DFT results

| Compound | Symmetry | System | expt. | Method | Remark | Result |
|---|---|---|---|---|---|---|
| Mg2Zn2Sn3GeO12 | R3 | - | - | DFT (PBEsol) | doubtful: it includes the strain energy of another functional's geometry | energy of mixing from MgZnSn2O6 and MgZnGe2O6 in the R3 structure 14.03 meV/atom |
| Cu2Al3 | I4/mmm | (101)-oriented surface, 10.9 Å film | - | DFT (r2SCAN) | doubtful: it includes the strain energy of another functional's geometry | surface energy 1.27 J/m2 |
| MnCoSn | P6_3/mmc | - | - | DFT (PBEsol) | - | volume 14.0 Å³/atom |
| Al6N5P | Cm | neutral Al vacancy (V_Al) (site 2 of 6), 36-atom cell, from the pure elements | - | SCAN | doubtful: it includes the strain energy of another functional's geometry | formation energy 2.03 eV |
| 2H beta-gallium monoselenide | - | isolated sheet, 2 layers | GaSe (phase not stated): electron affinity = 3.35 eV | HSE06@PBE | - | electron affinity 3.52 eV |
| 2H-WS2 | P63/mmc | sheet, 2 layers | WS2 (P63/mmc): band gap = 2.73 eV (monolayer, two-photon absorption) | rev-vdW-DF2 | - | calculated band gap 1.42 eV |
| yttrium platinum antimonide (YPtSb) | F-43m | (110)-oriented surface, 6.9 Å film | - | DFT (r2SCAN) | doubtful | work function 3.67 eV |
| cadmium germanium nitride (CdGeN2) | P3m1 | - | - | PET-OMAD-S (machine-learned potential) | - | bulk modulus 127 GPa |
| alpha-cristobalite germanium(IV) oxide | - | (001)-oriented surface, 11.0 Å film | - | HSE06@PBE | - | ionization potential 9.50 eV |
| MnInV2O8 | C2/m | - | - | DFT (LDA) | - | density 4.584 g/cm³; mean distance to the nearest neighbour 1.733 Å; lattice constant a 8.159 Å; lattice constant b 5.581 Å; lattice constant c 6.360 Å; β of the conventional cell 91.45 ° |
| NbPS | Immm | (001)-oriented surface, 12.0 Å film | - | DFT (LDA) | - | work function 5.39 eV |
| caesium magnesium chloride (CsMgCl3) | R-3m | - | CsMgCl3 (P63/mmc): band gap = 8.5 eV | DFT (PBEsol) | - | calculated band gap 4.98 eV |
| YAgF4 | R-3m | (11-20)-oriented surface, 7.9 Å film | - | SevenNet-l3i5 (machine-learned potential) | - | surface energy 0.42 J/m2 |
| AgCrSSe | R3m | As-for-Se substitution (As_Se), 1 in 7 | - | DFT (PBE) | - | lattice constant a 3.630 Å; lattice constant c 20.86 Å; mean distance from the doped site to its 6 nearest neighbours 2.573 Å; change in volume per atom -0.556 % |
| rutile NiF2 | P42/mnm | O substituting for F, under -0.8% of biaxial strain in the (001) plane, 1 in 16 | - | PBE0 | - | calculated gap between filled and empty levels 3.296 eV; net spin moment of the cell 1 μB; largest spin moment on one atom 1.800 μB |
| TiSnS4 | P2/m | isolated sheet, 2 layers | - | DFT (LDA) | doubtful | density of states within about 0.2 eV of the Fermi level 0.169 states/eV per atom |